formula	symmetry	system	method	calculated band gap [eV]	experiment
LiNa2F3	P-3m1, trigonal	ε_biax = +2% in the (0001) plane	HSE06@PBE	8.6	-
ordered Mg0.375Cd0.125Zn0.5O	Pm, monoclinic	-	r2SCANh	2.2	-
Ni3CoHf2Si4	C222, orthorhombic	ε_biax = +1.5% in the (001) plane	RPBE	0.0	-
CuAu	Amm2, orthorhombic	-	r2SCAN	0.0	-
Al3Ga2InN6	P3m1, trigonal	-	PBE+D3(BJ)	1.3	-
ordered W0.5Mo0.5SeS	P3m1, trigonal	-	PBE+D3(BJ)	0.7	W0.5Mo0.5SeS (alloy, P63/mmc): optical gap 1.74 eV (nanostructure, UV-Vis absorbance)
HfSn2Te4Se2	-	freestanding sheet	LDA	0.0	-
zinc-blende Si0.5Ge0.5	F-43m, cubic	shear strain of +5.4% between the [110] and [001] directions	TPSS	0.3	Si0.5Ge0.5 (alloy, amorphous): optical gap 1.43 eV (film, hydrogenated a-Si,Ge:H, about 50 at.% Ge, magnetron sputtered, Tauc plot)
ordered CdSn0.5Ge0.5O3	R3, rhombohedral	-	BLYP	0.7	-
SnWO5	I4mm	-	HSE06@PBE	4.1	-
Ca3BiTaO7	I4mm	at 1 GPa	r2SCAN	0.0	-
BAlNP	R3m, rhombohedral	ε_biax = +1% in the (0001) plane	GW (G₀W₀@PBE)	1.8	-
NbSbO5	Cc	-2.4% biaxial strain in the (001) plane, other dimensions held	HSE06@PBE	4.2	-
ordered NaTa0.5Nb0.5O3	R3, rhombohedral	-	HSE06@PBE	4.7	-
ordered Mg0.25Cd0.5Zn0.25Se	I-4, tetragonal	ε_biax = -1.2% in the (001) plane	HSE06@PBE	2.0	-
ilmenite-type MnSnO3	R-3	-	HSE06	2.4	-
NbIrS4	-	freestanding sheet, fixed TaNbS4 cell	rSCAN	0.2	-
Pb3Ge13	P3m1, trigonal	-	SCAN	0.0	-
ordered PbZr0.5Ti0.5O3	P4/mmm, tetragonal	-	revPBE	1.7	-
WS2	P63/mmc, hexagonal	ε_biax = +3.6% in the (0001) plane	GFN1-xTB (tight binding)	1.1	unstrained WS2 (2H, P63/mmc): band gap 1.35 eV (bulk)
InSb	P63/mmc, hexagonal	-	PBEsol	0.0	InSb (zinc blende, F-43m): band gap 0.24 eV
ordered Ba0.5Ca0.5SnO3	P4/mmm, tetragonal	-	HSE06@PBE	3.0	-
Al3P2As	P3m1, trigonal	-	LDA	1.3	-
ordered Hg0.5Mg0.5Se0.5Te0.5	Pmm2, orthorhombic	-	PBEsol	0.4	-